Calculated properties

In [Fm-3m] was studied in PBE, where its C44 equals 8.21 GPa.
Within PBEsol, RuAl2 [I4/mmm] (+1% biaxial strain in the (001) plane) is found to have a strain-induced change in total energy of 2.601 meV/atom and an average in-plane normal stress (+ tensile, − compressive) of 3.223 GPa.
Within HSE06@PBE, Ge3Si3N8 [C2] (+2% biaxial strain in the (010) plane, other dimensions held) is found to have a computed E_g (direct) of 3.869 eV.
Within r2SCAN, Pb3Sn5 [C222] is found to have a density of states within about 0.2 eV of the Fermi energy of 0.486 states/eV per atom.
Within PBE, tetragonal HfZr2NbO8 [I-4] (uniaxial strain ε = -1% along [001]) (remark: doubtful) is found to have a density of states within about 0.4 eV of the Fermi energy of 0.328 states/eV per atom.
WO3 [Pm-3m] was studied in PBEsol, where its bulk modulus B equals 247 GPa. As measured, WO3 (P21/c) has a bulk modulus of 27 GPa.
tetragonal PbZrN2 [P4/nmm] was studied in PBEsol, where its computed E_gap equals 0.61 eV.
orthorhombic VWC2 [Pmm2] was studied in PET-MAD-S 1.6 (machine-learned potential) (remark: without LO-TO splitting), where its ω_max(Γ) equals 619 cm-1.
Within LDA, a sheet of GeAs2STe3 is found to have an average in-plane Young's modulus Y_2D of 110.8 N/m.
Within r2SCAN, orthorhombic dicalcium lead tetraoxide (Ca2PbO4) [Pbam] is found to have a computed E_gap of 1.91 eV. When it is measured, the optical gap is 2.94 eV (from a Tauc plot, at an unstated temperature, by diffuse reflectance, on a powder).
Within vdW-DF-cx, tetragonal InCuF2Cl2 [P4mm] (keeping the LuCuF2Cl2 lattice) is found to have a density of states within about 0.2 eV of the Fermi energy of 0.224 states/eV per atom.
Within PBE, monoclinic Hf4Zr2C3N3 [Cm] (biaxially strained by -2.4% in the (010) plane) is found to have a cell parameter a of 16.57 Å, a b-axis lattice constant of 3.315 Å, a lattice parameter c of 5.528 Å, a ρ_calc of 11.31 g/cm³, an average nearest-neighbour interatomic distance of 2.237 Å and a distance from zirconium to the closest atom in its first coordination shell of 2.247 Å.
rhombohedral In5Al2P2As5 [R3m] was studied in MACE-MPA-0 (machine-learned potential), where its C44 equals 21.44 GPa, its Voigt-Reuss-Hill Poisson ratio ν_VRH equals 0.321, its hardness (Vickers, empirical estimate) equals 3.756 GPa, its polycrystalline longitudinal elastic wave velocity v_l equals 4.478 km s⁻¹, its S-wave velocity of the polycrystalline material equals 2.301 km s⁻¹ and its Debye characteristic temperature from elastic data equals 256.1 K.
Within HSEsol, a sheet of Nb2Te3Se (remark: doubtful: this k-mesh is coarse for a metal) is found to have a work function Φ of 4.93 eV.
orthorhombic IrAsS [Pmn2_1] was studied in PET-MAD-S 1.6 (machine-learned potential) (remark: without LO-TO splitting), where its ω_max(Γ) equals 362 cm-1.
Within GW (G0W0 from PBE), ScY2AlN4 [P-42m] is found to have a computed E_g (direct) of 1.701 eV.